According to DFT (PBE), ordered SnSe1.75S0.25 in No. 160 has an energy of formation of -0.34 eV per atom.
According to PBE+D3(BJ), a sheet of ZrBr (zirconium monobromide) in No. 166 (1 monolayer) (remark: doubtful) has a work function of 3.45 eV.
At the DFT (PBEsol) level, inverse spinel magnesium gallate in No. 74 shows a lattice constant a of 5.826 Å, a lattice constant b of 5.916 Å and a lattice constant c of 8.258 Å.
At the PET-OMat-S (machine-learned potential) level, a GeCSi6(010) slab in No. 8 (film thickness 5.6 Å) shows a surface energy of 1.22 J/m².
According to DFT (r2SCAN), the (11-20) surface plane of LuF3 (lutetium fluoride) in No. 164 (film thickness 7.7 Å) (remark: doubtful: it includes the strain energy of another functional's geometry) has a surface energy of 0.55 J/m².
According to HSE06@PBE, a TaNbO5(010) slab in No. 8 (film thickness 9.6 Å) has an ionization potential of 7.34 eV.
At the DFT (PBE) level, a sheet of Sn4Se5S3 in Cm (2 layers) (remark: doubtful) shows an ionization potential of 6.12 eV.
At the DFT-LDA level, a sheet of Janus PtSSe in P3m1 (4 layers) (remark: doubtful) shows a density of states within about 0.2 eV of the Fermi level of 0.174 states/eV per atom.
According to DFT (PBE), a neutral V_P center (site 1 of 5) in TaNb5AsP5 in No. 8 (36-atom cell, chemical potentials of the pure elements) (remark: doubtful: it includes the strain energy of another functional's geometry) has a defect formation energy of 3.95 eV.
At the PBEsol+D3 level, a MgZnNF(11-20) slab in No. 187 (film thickness 7.0 Å) (remark: doubtful: it includes the strain energy of another functional's geometry) shows a surface energy of 0.82 J/m².
At the hybrid DFT (HSE06) level, hexagonal CsMgCl3 in P63/mmc shows a calculated band gap of 6.46 eV. When CsMgCl3 (P63/mmc) is measured, the band gap is 8.5 eV.
According to DFT (PBEsol), a N_O center (site 5 of 6) in MgCdZnO3 in No. 156 (1-in-18 replacement) has a lattice constant a of 3.326 Å, a lattice constant c of 16.51 Å, a mean distance from the doped site to its 4 nearest neighbours of 2.103 Å and a change in volume per atom of 0.141 %.
At the MACE-MPA-0 (machine-learned potential) level, SnSiO4 in P2 shows a bulk modulus of 27 GPa.
At the PET-MAD-S 1.6+D3(BJ) (machine-learned potential) level, a neutral H_i center in spinel hafnium(IV) nitride (in the nitrogen-rich limit, using a cell of 28 atoms) shows a defect formation energy of 1.28 eV.
At the DFT (PBEsol) level, Re2Ni4GaAl in C2/m shows a lattice constant a of 7.958 Å, a lattice constant b of 3.760 Å and a lattice constant c of 7.381 Å.
According to r²SCAN+D3(BJ)-ATM, AlGa3N2P2 in No. 156 has a volume of 15.4 Å³ per atom.